Experiment gives GeSb4Te7 (amorphous) an optical gap of 0.5 eV (film, optical transmission). According to HSE06@PBE, hexagonal GeSb4Te7 (space group P-3m1) (+4.5% shear strain between [11-20] and [0001]) (remark: doubtful: the step to a band edge, which was taken from another method's bands, may not hold here) has a theoretical electronic band gap of 0.22 eV.

According to PBE, Ta2ScLuO8 (space group C2, No. 5) (-1% biaxial strain in the (001) plane) has a theoretical electronic band gap of 3.84 eV.

According to LDA, TiMo3N2 (space group Imm2) (+2% biaxial strain in the (001) plane) has a theoretical electronic band gap of 0.00 eV.

According to HSE06@PBE, Al2Ga4P3Sb3 (space group P-4m2, No. 115) (-1.2% uniaxial strain along [110]) has a theoretical electronic band gap of 0.84 eV.

In experiments on Ga2Se3 (phase not stated) at ambient pressure, the band gap is 1.9 eV. According to HSE06@PBE, Ga2Se3 (space group P6122) (at 3 GPa) has a theoretical electronic band gap of 2.08 eV.

At the r²SCAN level, MnCrSi2 (space group Pmn21, No. 31) shows a theoretical electronic band gap of 0.00 eV.

Measurements on unstrained GaAs (F-43m) find a band gap of 1.4 eV (300 K). According to PBEsol0, GaAs (+3% uniaxial strain along [110], other dimensions held) has a theoretical electronic band gap of 1.17 eV.

At the PBE+SOC level, V5TaC4Si2 (space group P-3m1, No. 164) shows a theoretical electronic band gap of 0.00 eV.

At the HSE06 level, HfWNb2O8 (space group C2/m, No. 12) shows a theoretical electronic band gap of 0.00 eV.

At the r²SCAN level, ordered Ni2Ge0.5Sn0.5 (space group P-6m2, No. 187) (at 7.5 GPa) shows a theoretical electronic band gap of 0.00 eV.

According to PBE, In2AuCo (space group Cmmm, No. 65) (+3% biaxial strain in the (100) plane, other dimensions held) has a theoretical electronic band gap of 0.00 eV.

According to HSE06@PBE, Cd3SeTe2 (space group Imm2, No. 44) (-1.5% biaxial strain in the (010) plane) has a theoretical electronic band gap of 1.18 eV.

According to HSE06@PBE, perovskite ZnKF3 has a theoretical electronic band gap of 6.36 eV.

In experiments on unstrained Cu6Sn5 (C2/c), the band gap is 0 eV (metallic, no gap). According to WC, Cu6Sn5 (space group C2/c) (+3% biaxial strain in the (001) plane, other dimensions held) has a theoretical electronic band gap of 0.00 eV.

According to PBEsol, HgZnCd4Te6 (space group Pm, No. 6) (+2.25% uniaxial strain along [010]) has a theoretical electronic band gap of 0.33 eV.

At the r²SCAN level, ZrCo2Si2 (space group I4/mmm, No. 139) (+1.5% biaxial strain in the (001) plane) shows a theoretical electronic band gap of 0.00 eV.

At the r²SCAN+rVV10 level, Zn3Cd2S4Se (space group R3m, No. 160) (at 1 GPa) shows a theoretical electronic band gap of 1.72 eV.

At the LDA level, AgNi (space group P-6m2, No. 187) shows a theoretical electronic band gap of 0.00 eV.

When In0.75Al0.25P (alloy, P63mc) is measured, the band gap is 2.05 eV (nanostructure, 300 K, cathodoluminescence). According to HSE06@PBE, ordered In0.75Al0.25P (space group Cm, No. 8) has a theoretical electronic band gap of 1.81 eV.

According to PBEsol, Tl2SbBi (space group P4/mmm, No. 123) (+2% uniaxial strain along [001], other dimensions held) has a theoretical electronic band gap of 0.00 eV.

At the r²SCAN0 level, AlInMgO4 (space group R3m, No. 160) shows a theoretical electronic band gap of 5.47 eV.

According to HSE06@PBE, Si3CO8 (space group Cmmm) has a theoretical electronic band gap of 4.14 eV.

Experiment gives unstrained Ti (P63/mmc) a band gap of 0 eV (a metal, no gap). According to PBEsol, alpha-Ti (-0.8% biaxial strain in the (10-10) plane) has a theoretical electronic band gap of 0.00 eV.

Measurements on AlPO4 (phase not stated) at ambient pressure find an optical gap of 8.1 eV. According to r²SCANh, berlinite (AlPO4) (at 10 GPa) has a theoretical electronic band gap of 7.86 eV.